First-principles data

Q: What does optB88-vdW give for the $\mathrm{V_{Pd}}^{×}$ defect (site 1 of 3) in La$_2$Pd$_4$Ge$_3$Si (P$\bar{4}$m2, #115) (30-atom supercell, referenced to the pure elements) (remark: doubtful: it includes the strain energy of another functional's geometry)?
A: The defect formation energy is 1.53 eV.

Q: What does HSEsol give for the (110) surface of Sc4PdIn3 (P4/mmm) (11.6 Å film)?
A: The D(E) averaged from about 0.2 eV below to about 0.2 eV above E$_F$ is 0.493 states/eV per atom.

Task: estimate the DFT-HSE06 result for the $\mathrm{N_{S}}$ defect in BaIn$_2$S$_2$Se$_2$ (Cccm, #66) (1/8 substitution).
Answer: cell parameter a 6.677 Å, b 11.33 Å, length of lattice vector c 11.09 Å, average distance from the dopant site to its 2 nearest neighbors 2.157 Å and change in cell volume per atom -1.538 %

Q: What does DFT-HSE06 give for the $\mathrm{Pd_{Ni}}^{×}$ defect (11-fold site) in Zr$_3$PdNi$_3$As$_4$ (Pm, #6) (33-atom supercell, referenced to the pure elements) (remark: doubtful: it includes the strain energy of another functional's geometry)?
A: The defect formation energy is -0.29 eV.

Q: What does HSE06+D3(BJ) give for the $\mathrm{Si_{Sb}}$ defect in tetradymite-type Sb$_2$SeTe$_2$ (R$\bar{3}$m, #166) (1/14 substitution) (remark: doubtful)?
A: The calculated largest gap near E$_F$ is 0.342 eV and the calculated occupied-unoccupied gap is 0.000 eV.
In experiments on undoped Sb2SeTe2 (R-3m), the band gap is 0.34 eV (296 K, optical transmission).

Q: What does DFT-HSE06 give for the $\mathrm{Br_{O}}$ defect in Sn$_2$CN$_2$O (Pccn, #56) (1/8 substitution) (remark: doubtful: the cell isn't fully relaxed)?
A: The calculated largest gap near E$_F$ is 0.981 eV, the calculated occupied-unoccupied gap is 0.981 eV, the total magnetization of the cell is 1 μB and the maximum site-projected spin moment is 0.081 μB.

Q: What does PET-OMat-S (machine-learned potential) give for a (100)-oriented CaCo$_2$Si$_2$N surface (I4/mmm, #139) (thickness t = 3.7 Å)?
A: The specific surface energy is 1.66 J/m².

Q: What does vdW-DF3-opt2 give for a (100)-oriented Al$_3$BP$_3$As surface (Pmm2, #25) (thickness t = 9.2 Å)?
A: The CBM depth below vacuum is 5.13 eV.

Task: estimate the DFT-PBEsol result for a (0001) thin film of NiSe (nickel monoselenide) (with a thickness of about 8 Å).
Answer: workfunction 4.66 eV

Q: What does r2SCAN+SOC give for Mg$_2$RhAu (Fm$\bar{3}$m, #225)?
A: The D(E) averaged from about 0.4 eV below to about 0.4 eV above E$_F$ is 0.376 states/eV per atom.

Q: What does DFT-r2SCAN give for Ti$_2$Pd$_2$Ni$_2$InAl (P$\bar{4}$m2, #115)?
A: The D(E) averaged from about 0.4 eV below to about 0.4 eV above E$_F$ is 0.728 states/eV per atom.

Q: What does PET-OMat-S (machine-learned potential) give for the (100) surface of NbNiAs (Pnma) (12.5 Å film)?
A: The specific surface energy is 2.03 J/m².

Q: What does DFT-PBEsol give for the $\mathrm{Ru_{Cu}}$ defect in cupric molybdate-III (1/4 substitution) (remark: not the ground state; doubtful)?
A: The D(E) averaged from about 0.4 eV below to about 0.4 eV above E$_F$ is 0.438 states/eV per atom, the total magnetization of the cell is 2.997 μB and the maximum site-projected spin moment is 0.906 μB.

Task: estimate the Stillinger-Weber (force field) result for Cd$_2$Zn$_3$HgS$_5$Te (P1, #1).
Answer: compression modulus 71 GPa

Q: What does DFT (LDA) give for ZrPtNi$_4$ (F$\bar{4}$3m, #216)?
A: The D(E) averaged from about 0.4 eV below to about 0.4 eV above E$_F$ is 1.165 states/eV per atom.

Task: estimate the SCAN+rVV10 result for the $\mathrm{Si_{In}}$ defect (site 3 of 4) in In$_3$AsSb$_2$ (P$\bar{4}$m2, #115) (1/12 substitution) (remark: doubtful: it includes the strain energy of another functional's geometry).
Answer: ΔE$_{sub}$ 1.25 eV